## tetragonal Ir-Ga compound IrGa3 (P42/mnm, no. 136), (100) face, 16.2 Å film
RPBE results
density of states within about 0.2 eV of the Fermi energy: 0.317 states/eV per atom

## cubic BaO3Sn, neutral tin vacancy (VSn), 35-atom cell
r2SCAN results
theoretical largest gap near EF: 2.611 eV
theoretical occupied-unoccupied gap: 0.000 eV
experiment: undoped BaO3Sn (cubic perovskite, Pm-3m): band gap = 2.95 eV (single crystal, optical transmission)